Calculated properties

MACE-MPA-0 (machine-learned potential) predicts that SrCu2P2O6 in I4/mcm, #140 has a formation energy per atom of -1.46 eV atom⁻¹.

PBE0@PBE predicts that K2SbNbO6 in Pm (+3% shear strain between [100] and [010]) has a calculated min. direct gap of 4.014 eV.

r²SCAN+rVV10 gives PtMoSe2Te2 in P-6m2 a mean density of states in a window of roughly ±0.2 eV centred on EF of 0.352 states/eV per atom.

mBJ predicts that PbZnS2 in P3m1, #156 has a hole effective mass (harmonic mean over directions) of 0.696 m₀.

DFT-PBEsol predicts that Zr3CN in R3c, #161 (under biaxial strain of +2.4% in the (0001) plane) has a mean density of states in a window of roughly ±0.2 eV centred on EF of 0.803 states/eV per atom.

DFT-PBEsol gives Au3CdPb in P3m1, #156 (-0.5% axial strain in the [11-20] direction) an average lateral strain of 0.243 %.

DFT (LDA) predicts that W3Ge2Si4 in Cm (+0.75% biaxial strain in the (100) plane) has an average volume per atom of 13.8 Å³ per atom.

DFT-PBEsol predicts that ZnGeN2 in R3m (at 5 GPa) has an average volume per atom of 11.2 Å³ per atom. Measurements on ZnGeN2 (Pna21) at ambient pressure find a volume of 11.40 Å³/atom (diffraction).

PBE+D3(BJ) predicts that trigonal Se in P3_221, #154 (under biaxial strain of +1.6% in the (10-10) plane) (remark: without LO-TO splitting) has a maximum zone-center phonon frequency (no LO-TO splitting) of 200 1/cm. When unstrained Se (trigonal, P3121) is measured, the highest zone-centre phonon is 237 cm⁻¹ (A1 mode, Raman scattering).

SevenNet-0 (machine-learned potential) predicts that Ca6TiO8 in Fm-3m, #225 has a polycrystalline longitudinal elastic wave velocity vl of 7.560 km/s, a speed of sound (shear waves, polycrystal) of 4.374 km/s and a ΘD (elastic) of 595.2 K.

DFT-PBEsol predicts that Al2TaVO8 in Cm, #8 has a hole effective mass (harmonic mean over directions) of 3.203 m₀.

DFT-PBE gives Hf2Ti2C3N in R3m, #160 a calculated E_gap of 0.00 eV.

DFT-PBE gives edgarbaileyite (Hg6Si2O7) (-0.5% axial strain in the [010] direction) a calculated E_gap of 1.49 eV.

EAM (force field) gives PdNi in P-6m2, #187 a K0 of 152 GPa.

MACE-MPA-0 (machine-learned potential) predicts that hexagonal ZrRuP has an average volume per atom of 15.4 Å³ per atom.

PBE+D3(BJ) gives W2MoS5Se in Cm, #8 (+1% axial strain in the [010] direction) a unit-cell edge length a of 12.30 angstrom, a unit cell dimension b of 3.210 angstrom, a cell parameter along the c axis of 9.538 angstrom, a ρ_calc of 7.258 g/cc, a mean distance to the closest neighbouring atom of 2.414 angstrom and a min. W–1NN distance of 2.390 angstrom.

DFT-PBE predicts that ZrHfSiGe in Pmm2 has a formation energy per atom of -0.52 eV atom⁻¹.

MACE-MPA-0 (machine-learned potential) predicts that GaAl2P3 in I-4m2, #119 has an average volume per atom of 20.8 Å³ per atom.

SevenNet-0 (machine-learned potential) gives FeCo4Ni in P3m1 (-0.5% biaxial strain in the (0001) plane) an average volume per atom of 10.8 Å³ per atom.

DFT-PBE gives Nb2C in P-3m1, #164 an average volume per atom of 14.1 Å³ per atom.

vdW-DF gives NbWHf2O8 in Pm, #6 a formation energy per atom of -2.97 eV atom⁻¹.

DFT-PBEsol gives BaPbZr2O6 in I4mm, #107 (-0.5% axial strain in the [100] direction) (remark: doubtful) a hole effective mass (harmonic mean over directions) of 1.087 m₀.

DFT (LDA) predicts that ordered W2Si0.5Ge2.5 in Imm2, #44 (remark: doubtful: it includes the strain energy of another functional's geometry) has a formation energy per atom of 0.89 eV atom⁻¹.

DFT (LDA) gives Ag5Cu2Al5 in P3m1, #156 an average volume per atom of 15.0 Å³ per atom.

PBE+U predicts that TlSnCrF7 in Cmcm, #63 has an average volume per atom of 15.8 Å³ per atom.

DFT (LDA) gives Nb4WSi in P4/mcc, #124 a mean density of states in a window of roughly ±0.4 eV centred on EF of 1.017 states/eV per atom.

PBE+U predicts that EuNbF7 in P2_1/m, #11 has a net magnetic moment μ of 0.78 μB per atom.

PBE+U predicts that Be4EuZn4Al4 in C2/m, #12 has a net magnetic moment μ of 0.00 μB per atom.

PBE0@PBE gives a sheet of Al2InGaTeSe3 (+2% biaxial strain in its plane) (remark: doubtful) an ionization potential (IP) of 6.58 eV.

GFN1-xTB (tight binding) predicts that GeSi5 in Cm, #8 (under biaxial strain of +2.4% in the (001) plane) has an average volume per atom of 24.8 Å³ per atom.

SevenNet-0 (machine-learned potential) gives Ba2SrTi3O9 in Amm2 an average volume per atom of 13.2 Å³ per atom.

HSE06@PBE predicts that cubic BaZrO3 in Pm-3m, #221 (under biaxial strain of +1% in the (111) plane) has a calculated E_gap of 4.84 eV. In the lab, unstrained BaZrO3 (cubic perovskite, Pm-3m) shows a band gap of 5.3 eV.